DFT results

crystal  symmetry  case  theory  remark  result  expt.
Pb3O4  Pbam  -  DFT-PBEsol  without LO-TO splitting  maximum zone-center phonon frequency (no LO-TO splitting) 495 1/cm  Pb3O4 (minium, P42/mbc): highest zone-centre phonon 548 cm⁻¹ (powder, 295 K, micro-Raman)
KAlSeTe  I212121, orthorhombic  on the lattice of AgAlSeTe  DFT (r2SCAN)  without LO-TO splitting  maximum zone-center phonon frequency (no LO-TO splitting) 408 1/cm  -
ZrNb2Te6  P-31m, trigonal  -  r²SCAN+rVV10  -  elastic tensor component C33 40.26 GPa; elastic tensor component C44 17.23 GPa; Poisson's ratio (Hill) 0.211  -
Rb2AgRhH6  P-3m1, trigonal  -  GW (G₀W₀@HSE06)  -  calculated Eg (direct) 4.599 eV  -
Hf3Ga  Pm-3n, cubic  -  DFT-PBEsol  without LO-TO splitting  maximum zone-center phonon frequency (no LO-TO splitting) 220 1/cm  -
Cs2CdCl2Br2  I4/mmm, tetragonal  -  WC  doubtful  hole effective mass (harmonic mean over directions) 2.490 m₀  -
CuAlSn2O6  R3, rhombohedral  -  hybrid DFT (HSE06)  -  GH 83.62 GPa; Young's modulus E in the Hill approximation 217.6 GPa; elastic tensor component C11 350.4 GPa; elastic tensor component C12 160.6 GPa; elastic tensor component C13 96.66 GPa; elastic tensor component C33 264.9 GPa  -
TiPtNiZn  I-4m2, tetragonal  -2.25% uniaxial strain along [100]  vdW-DF-cx  doubtful: the average over energy may be far from the value at the Fermi level itself, and can even change the other way  mean density of states in a window of roughly ±0.2 eV centred on EF 0.606 states/eV per atom  -
HfNb2C  Cmmm, orthorhombic  -  DFT (r2SCAN)  -  mean density of states in a window of roughly ±0.2 eV centred on EF 0.481 states/eV per atom; average Fermi velocity 4.012 10⁵ m/s; Drude ħω_p (rms average over x, y and z) 4.100 eV; mean ρ0 × λ over crystal directions 14.68 10⁻¹⁶ Ω m²  -
NiAs-type AuSn  -  +2% uniaxial strain along [1-100]  SevenNet-l3i5 (machine-learned potential)  -  softest optical mode frequency at q = 0 (negative if unstable) 35.16 1/cm  -
BaSrZn4In2Ga2  Amm2, orthorhombic  -  DFT (r2SCAN)  doubtful  mean density of states in a window of roughly ±0.2 eV centred on EF 0.355 states/eV per atom  -
Nb4Ta3TiSi4  C2/m, monoclinic  -  DFT (r2SCAN)  -  atomic volume 16.4 Å3/atom  -